Simulation summary

MACE-MPA-0 (machine-learned potential) run on LaFe2AsN in Cmcm, orthorhombic, +2% equibiaxial strain in (100) finished: volume = 14.8 Å³ per atom
PBE+D3(BJ) run on S (sulfur) in P3_221, trigonal, at p = 3 GPa finished: volume = 20.0 Å³ per atom [experimental value: S (Fddd) at ambient pressure: volume = 25.78 Å³/atom (diffraction)]